With LDA (VWN), we obtain for EuCd2As2 (P-3m1, trigonal) a maximum spin magnetic moment on a single atom of 6.753 μ_B. With PBE+U, we obtain for Ba2CaNi3O6 (Fmmm, orthorhombic) a maximum spin magnetic moment on a single atom of 1.690 μ_B. With r²SCAN+D3(BJ), we obtain for CuF2 (Pbca, orthorhombic) a maximum spin magnetic moment on a single atom of 0.742 μ_B. Experiment gives CuF2 (P21/c) an ordered moment of 0.75 μB (for Cu, at 1.9 K, by neutron diffraction, on a powder). Calculations on NaCoF4 (Cmmm, orthorhombic) with LDA+U yield a maximum spin magnetic moment on a single atom of 3.212 μ_B. Calculations on LaCeO3 (P3m1, trigonal) with PBE0 yield a maximum spin magnetic moment on a single atom of 0.961 μ_B. Calculations on Sr4RuFeO8 (Cmmm, orthorhombic) with PBE+U yield a maximum spin magnetic moment on a single atom of 4.250 μ_B. Calculations on Li2NiZrO4 (C2/m, monoclinic) (uniaxial strain ∥ [010]: -2.4%) with LDA yield a maximum spin magnetic moment on a single atom of 1.493 μ_B. Calculations on Sr2InMnO5F (Pmmm, orthorhombic) with PBE (remark: not the ground state) yield a maximum spin magnetic moment on a single atom of 2.389 μ_B. With PBEsol, we obtain for cubic Fe3O4 (under biaxial strain of -1.6% in the (001) plane) a maximum spin magnetic moment on a single atom of 3.327 μ_B, a strain energy per atom of 3.743 meV atom⁻¹ and an average in-plane stress (σ_xx + σ_yy)/2 (tensile > 0) of -3.805 GPa. When unstrained Fe3O4 (Fd-3m) is measured, the ordered moment is 3.82 μB (for Fe, A site, polarized neutron diffraction). Calculations on Mg4MnO5 (R-3m, rhombohedral) (uniaxial strain ∥ [0001]: +1.6%) with PBE yield a maximum spin magnetic moment on a single atom of 4.436 μ_B, a strain energy per atom of 2.208 meV atom⁻¹ and a tension-positive uniaxial stress of 4.704 GPa. With PBE, we obtain for Pd2NiCu2 (P4/mmm, tetragonal) a maximum spin magnetic moment on a single atom of 0.640 μ_B. With HSE06, we obtain for MnS (P63/mmc) (at 5 GPa) a maximum spin magnetic moment on a single atom of 4.134 μ_B. Experimentally, MnS (α, Fm-3m) at ambient pressure has an ordered moment of 5 μB (for Mn, low temperature, neutron diffraction). With LDA, we obtain for Al2Mo (Fm-3m, cubic) (remark: doubtful) a maximum spin magnetic moment on a single atom of 0.274 μ_B. Calculations on Fe4Sn2O9F2 (C2/m, monoclinic) with PBE+U yield a maximum spin magnetic moment on a single atom of 4.250 μ_B. With PBE, we obtain for LuFeO3 (P63cm) (-2.4% uniaxial strain along [0001]) a maximum spin magnetic moment on a single atom of 3.426 μ_B, a strain energy per atom of 3.320 meV atom⁻¹ and a tension-positive uniaxial stress of -3.956 GPa. Measurements on LuFeO3 (P63cm) find an ordered moment of 2.84 μB (for Fe, at 6 K, by neutron diffraction, on a bulk sol-gel sample). Calculations on LiCo11O17 (R3m, rhombohedral) with PBE+U yield a maximum spin magnetic moment on a single atom of 2.650 μ_B.